DFT results

rev-vdW-DF2 run on arsenic(III) oxide (space group R3m) (remark: doubtful: it relaxed to a cell whose proportions differ from the given one's by over 8%; without LO-TO splitting) finished: maximum zone-center phonon frequency (no LO-TO splitting) = 739 1/cm [measured: As2O3 (P21/c): highest zone-centre phonon 814 cm⁻¹ (Raman)]